{"formula": "ZrWTi₂C₄ (112̄0) surface", "sg": "R3̄m, #166", "case": "6.2 Å film", "xc": "r2SCAN+rVV10", "remark": "doubtful: it includes the strain energy of another functional's geometry", "surface energy [J/m2]": 3.5}
{"formula": "BiSbSeTe₂", "sg": "Pm, #6", "case": "2D form, 1 layer", "xc": "PBE+D3(BJ)", "cleavage energy [J/m2]": 0.4}
{"formula": "rock-salt ZrC", "sg": "Fm-3m", "case": "Hf substituting for Zr, 1 in 16", "xc": "revPBE", "density of states within about 0.4 eV of the Fermi level [states/eV per atom]": 0.155}
{"formula": "Ag", "measured": "volume = 17.06 Å³/atom (diffraction)", "xc": "PET-OMat-S (machine-learned potential)", "volume [Å³/atom]": 18}
{"formula": "ordered Co₂Hf₀.₅Zr₀.₅Si₂", "sg": "P4/mmm, #123", "xc": "PBE", "lattice constant a [Å]": 3.735, "lattice constant c [Å]": 9.638}
{"formula": "CdZn₅S₃Se₃", "sg": "P3m1, #156", "case": "gallium substituting for zinc (site 3 of 5), 5% Ga", "xc": "r2SCAN", "lattice constant a [Å]": 3.965, "lattice constant c [Å]": 19.59, "mean distance from the doped site to its 4 nearest neighbours [Å]": 2.483, "change in volume per atom [%]": 0.951}
{"formula": "ordered BeBr₁.₅Cl₀.₅", "sg": "Cm, #8", "xc": "PBEsol+D3", "formation energy [eV/atom]": -1.3}
{"formula": "IrGe", "case": "(001) film, about 9 Å thick, with Pb for the outermost Ge", "xc": "LDA", "work function [eV]": 4.5}
{"formula": "Co₃ZnSi₅", "sg": "P3m1, #156", "xc": "PBE", "lattice constant a [Å]": 3.788, "lattice constant c [Å]": 9.584}
{"formula": "gamma-MoC (112̄0) surface", "sg": "P6̄m2, #187", "case": "4.3 Å film", "xc": "PBEsol", "density of states within about 0.2 eV of the Fermi level [states/eV per atom]": 0.712}
{"formula": "WC-type MoP (112̄0) surface", "case": "8.0 Å film", "xc": "PBEsol", "density of states within about 0.2 eV of the Fermi level [states/eV per atom]": 0.921}
{"formula": "chalcopyrite AgGaS₂ (110) surface", "sg": "I4̄2d, #122", "case": "8.2 Å film", "xc": "rSCAN", "ionization energy [eV]": 6.3}